Task: estimate the DFT-PBE result for Al$_2$Ga$_2$N$_3$As (Cm) (-0.75% uniaxial strain along [001]).
Answer: longest distance from As to its first shell of neighbours 2.306 Å and mean transverse strain 0.192 %

Task: estimate the DFT (LDA) result for ZnHgSe$_2$ (R3m).
Answer: lowest optical phonon at the zone centre (negative if imaginary) 30.97 cm⁻¹

Q: What does DFT (LDA) give for KLi2BN2 (I4/mmm) (+1% biaxial strain in the (110) plane)?
A: The lowest optical phonon at the zone centre (negative if imaginary) is 91.18 cm⁻¹ and the mean electronic relative permittivity is 3.621.

Q: What does LAK give for Hf$_3$CN$_2$ (Immm)?
A: The density of states within about 0.2 eV of the Fermi level is 0.240 states/eV per atom.

Q: What does PET-OMat-S (machine-learned potential) give for PdTiSi$_2$ (Pmn2$_1$) (-4.5% biaxial strain in the (001) plane)?
A: The energy relative to the unstrained cell is 49.66 meV/atom and the mean in-plane stress, positive in tension is -12.48 GPa.

Q: What does DFT-PBEsol give for LiMg14SbO16 (P4/mmm) (-1.5% biaxial strain in the (110) plane)?
A: The strain normal to the (110) plane is 0.818 %.

Task: estimate the DFT-PBEsol result for Sn$_3$GeSi$_2$N$_8$ (Imm2) (+3.38% shear strain between [001] and [010]).
Answer: hole mass (harmonic mean over directions) 0.832 m_e, energy relative to the unstrained cell 6.845 meV/atom and shear stress 5.885 GPa

Q: What does DFT-PBEsol give for a 2D sheet of VTiS$_4$?
A: The work function is 5.61 eV.

Task: estimate the DFT-r2SCAN result for MoW$_2$Nb (Pm) (at 2 GPa).
Answer: lattice constant a 2.756 Å, lattice constant b 4.501 Å, lattice constant c 5.297 Å, density 14.27 g/cm³, mean distance to the nearest neighbour 2.751 Å and shortest distance from Mo to its first shell of neighbours 2.749 Å

Q: What does DFT-r2SCAN give for ZrHfGe$_2$O$_8$ (Pm)?
A: The mean distance from the Ge site to its 5 nearest neighbours is 1.844 Å.

Task: estimate the SCAN result for TiNiGe2 (Pmn21).
Answer: density of states within about 0.2 eV of the Fermi level 0.442 states/eV per atom

Q: What does PET-OMat-S (machine-learned potential) give for Heusler Co2MnSi (Fm-3m)?
A: The volume is 11.2 Å³ per atom.
In the lab, it shows a volume of 11.09 Å³/atom (diffraction).

Task: estimate the DFT (LDA) result for KNO3 (Pmmn) (started as P21/m).
Answer: computed band gap 2.93 eV

Task: estimate the HSE03 result for NbInSr$_2$O$_6$ (P4/mmm).
Answer: computed smallest direct gap 2.929 eV

Task: estimate the DFT-PBE result for NaBr (P6$_3$/mmc) (started as P-62m).
Answer: density 3.025 g/cm³, mean distance to the nearest neighbour 3.053 Å, lattice constant a 4.157 Å, lattice constant c 7.549 Å and shortest distance from Na to another atom 3.053 Å
Measurements on NaBr (rock salt, Fm-3m) find a density of 3.203 g/cm³ (298 K, X-ray density).

Task: estimate the SevenNet-0+D3(BJ) (machine-learned potential) result for Sn2S3Se (Pmc21) (+2% uniaxial strain along [010]).
Answer: volume 23.3 Å³ per atom